Simulation summary

At the r²SCAN+rVV10 level, rhombohedral perovskite mercury titanate (space group R-3c) shows a mean atomic volume of 11.3 A^3/atom.

At the DFT-r2SCAN level, LiLa3O2N2 (space group Cm) shows a mean atomic volume of 17.2 A^3/atom.

At the DFT-PBE level, lithium hydrogen selenide (space group R3m) shows a mean atomic volume of 20.4 A^3/atom.

At the r²SCAN+D4 level, ScTeCl (space group Pmmn) shows a mean atomic volume of 28.9 A^3/atom.

According to DFT-r2SCAN, strontium nickel tungstate (space group I4/m) has a mean atomic volume of 12.2 A^3/atom. Measurements on it find a volume of 12.22 Å³/atom (diffraction).

At the DFT-r2SCAN level, KTlTe3 (space group Imm2) shows a mean atomic volume of 36.1 A^3/atom.

At the DFT-r2SCAN level, BeGeO3 (space group Cc) shows a mean atomic volume of 11.4 A^3/atom.

At the DFT-r2SCAN level, Th2Ag (space group I4/mmm) shows a mean atomic volume of 28.9 A^3/atom. In experiments on Th2Ag (I4/mcm), the volume is 28.06 Å³/atom (diffraction).